{"formula": "tetragonal Sr2ScVO6", "sg": "No. 87", "xc": "CHGNet 0.3.0 (machine-learned potential)", "average volume per atom [Å³ per atom]": 13}
{"formula": "alpha-PbO", "sg": "No. 129", "measured": "volume 19.63 Å³/atom (78 K, diffraction)", "xc": "LDA", "average volume per atom [Å³ per atom]": 19}
{"formula": "trigonal NbVC", "sg": "No. 156", "xc": "PBEsol", "average volume per atom [Å³ per atom]": 12}
{"formula": "YCl", "sg": "R-3m", "xc": "r2SCAN+D3(BJ)", "average volume per atom [Å³ per atom]": 28}